Simulation summary

crystal  space group  system  method  remark  result  expt.
La2SnO5  Pbam  (100) surface, 9.8 Å film  r2SCAN+rVV10  -  ionization energy 5.99 eV  -
MgTiSiO₅  P1  point defect Bi_Mg (site 2 of 2), 1 of 4 replaced  DFT (PBEsol)  -  a-axis lattice constant 5.232 Å; lattice parameter b 5.474 Å; c-axis lattice parameter 7.056 Å; average distance from the impurity site to the 5 nearest atoms 2.388 Å; ΔV/V (per-atom volumes) 4.787 %  -
TlMnAlF₆  P312  neutral point defect Alᵢ, 27 atoms per supercell, pure elements as reference  vdW-DF2  doubtful: it includes the strain energy of another functional's geometry  energy of formation 0.90 eV  -
Zr₂PdSi₂  Immm  (100) surface plane, 5.7 Å thick layer  r2SCAN+SOC  -  electron work function 3.92 eV  -
VZn₂CdGa₃  C2/m  -  DFT (PBEsol)  -  density of states within about 0.4 eV of the Fermi energy 0.324 states/eV per atom; G_Hill 57.71 GPa; modulus of elasticity (Hill average) 145.0 GPa; ω_max(Γ) of the simulation cell 274.8 1/cm; νH 0.256; longitudinal sound speed in the polycrystalline material 4.911 km s⁻¹  -
La₂TiIr₃Si₄  C222  -  vdW-DF2  -  density of states within about 0.4 eV of the Fermi energy 0.708 states/eV per atom  -
fergusonite YNbO4  C2/c  In substituting for Y, 1 in 4  sX-LDA  -  calculated largest spacing between adjacent energy levels near the Fermi level 4.547 eV; calculated ε(lowest unoccupied) − ε(highest occupied) 4.547 eV  undoped YNbO4 (C2/c): band gap 4.4 eV (transmittance)
CuNiO2  C2/m  (100) surface, 7.2 Å film  r2SCAN meta-GGA  doubtful  mean nearest-neighbor separation 1.979 Å; distance between the top and bottom atomic planes of the slab 5.299 Å; min. internuclear distance 1.960 Å  -